{"formula": "Hg2MgSe4Zn", "sg": "R3m", "case": "lattice fixed to that of MgHg2ZnS4", "xc": "DFT-HSE06", "calculated E_g^dir [eV]": 1.338}
{"formula": "Hg3Zn5S6Te2", "sg": "P3m1", "case": "-1% uniaxial strain along [0001]", "xc": "revPBE0", "calculated E_g^dir [eV]": 1.364, "E(ε) − E(0) [meV per atom]": 0.688, "stress along the uniaxial loading direction (positive for tension) [GPa]": -0.894}
{"formula": "C10H8Br2Cl2Sb2Pt", "sg": "P-1", "xc": "HSE06+D3(BJ)", "calculated E_g^dir [eV]": 0.709}
{"formula": "La4NiO8", "sg": "Cmmm", "case": "applied [010]–[001] shear of +3%", "xc": "DFT-r2SCAN", "calculated E_g^dir [eV]": 1.209}
{"formula": "Mg2SnSe4", "sg": "Cmc21", "xc": "r2SCAN0", "calculated E_g^dir [eV]": 2.139}
{"formula": "GaAl5P5As", "sg": "P3m1", "case": "-1.2% biaxial strain in the (0001) plane", "xc": "sX-LDA", "calculated E_g^dir [eV]": 2.468}
{"formula": "LiGeBiSe3", "sg": "P3m1", "xc": "SCAN0", "calculated E_g^dir [eV]": 1.939}
{"formula": "C16H4F6P2Se2", "sg": "P-1", "case": "under 1.5 GPa", "xc": "HSE12", "calculated E_g^dir [eV]": 2.292, "reciprocal of the direction-averaged inverse hole effective mass [mₑ]": 1.783}
{"formula": "BiSbSe3", "sg": "C2/m", "xc": "HSE06+D3", "calculated E_g^dir [eV]": 1.162}
{"formula": "LiNaTa2S6", "sg": "Amm2", "xc": "HSE06@PBE", "calculated E_g^dir [eV]": 2.681}
{"formula": "C12H8AgN5O3", "sg": "C2", "xc": "HSEsol", "calculated E_g^dir [eV]": 3.099}
{"formula": "mercuric bromide", "sg": "Cmc21", "experiment": "band gap = 3.3 eV", "xc": "GW (G0W0 from PBE)", "calculated E_g^dir [eV]": 3.846}